MnAgF6 (R-3) / PBEsol (remark: without LO-TO splitting) / highest-frequency Γ mode without LO–TO splitting 578 cm^-1
cubic GaAs, +2.25% [001]/[110] shear strain / N12-SX / calculated minimum direct energy gap 1.290 eV / elastic strain energy 2.262 meV per atom / shearing stress (τ) 1.391 GPa [expt.: unstrained GaAs (sphalerite, F-43m): band gap 1.43 eV (at Γ)]
chalcopyrite ZnSnAs2, biaxial ε_∥ = +1%, (001) plane / r2SCAN / minimum optical phonon frequency ω_min at the Γ point (imaginary modes negative) 66.65 cm^-1
Hg7S2Se2Te3 (C2/m) / r2SCAN / minimum optical phonon frequency ω_min at the Γ point (imaginary modes negative) -88.64 cm^-1
Mo2NbRu2Cu (P4mm) / r2SCAN / mean atomic volume 15 A^3/atom
GaAl2As3 (I-4m2), biaxial ε_∥ = -2.4%, (110) plane / PBEsol / mean atomic volume 22 A^3/atom
TiSnS4 (P-3m1), biaxial ε_∥ = +2.25%, (0001) plane / LDA / calculated E_g 0.3 eV
WZrSiGe (Pmm2) / PBEsol / formation energy per atom -0.2 eV per atom
ScAu (P4/nmm) / r²SCAN-L / mean atomic volume 21 A^3/atom [expt.: ScAu (Pm-3m): volume 19.14 Å³/atom (diffraction)]
InCu (P63/mmc), at 20 GPa / PET-MAD-S 1.6 (machine-learned potential) (remark: without LO-TO splitting) / highest-frequency Γ mode without LO–TO splitting 325 cm^-1
Fe6ZnGe (P4/mmm), biaxial ε_∥ = +0.8%, (001) plane / OFR2 / density of states within about 0.2 eV of the Fermi energy 0.437 states/eV per atom / spin polarization around the Fermi energy -43.85 % / largest local spin magnetic moment μ_spin 2.517 μB
ZnO (P3m1) / r2SCAN / minimum optical phonon frequency ω_min at the Γ point (imaginary modes negative) 49.46 cm^-1 / average lattice thermal conductivity at room temperature 35.45 W m⁻¹ K⁻¹ / phonon thermal conductivity perpendicular to the c-axis at room temperature 37.79 W m⁻¹ K⁻¹ / κ_l,avg (300 K, no isotope scattering) 39.11 W m⁻¹ K⁻¹ [expt.: ZnO (hexagonal, P63mc): thermal conductivity 54 W/(m K) (300 K, mean over crystal axes); ZnO (wurtzite, P63mc): thermal conductivity 60 W/(m K) (in the basal plane)]
ScAlB4 (P6/mmm), (1+1) SL / HSE06 / calculated E_g 0.0 eV
LaY2AlN (P4/mmm) / r2SCAN (remark: doubtful: the cell and its end members may not have kept one structure) / mixing enthalpy with respect to Pm-3m La3AlN and Pm-3m Y3AlN 44.93 meV per atom
ScGa2 (P6/mmm) / MS0 / mean atomic volume 18 A^3/atom [expt.: ScGa2 (Imma): volume 18.06 Å³/atom (diffraction)]
LaAgPdAu (Pmmm) / PET-OMAD-S (machine-learned potential) (remark: doubtful: it relaxed to a cell whose proportions differ from the given one's by over 8%) / minimum optical phonon frequency ω_min at the Γ point (imaginary modes negative) -46.87 cm^-1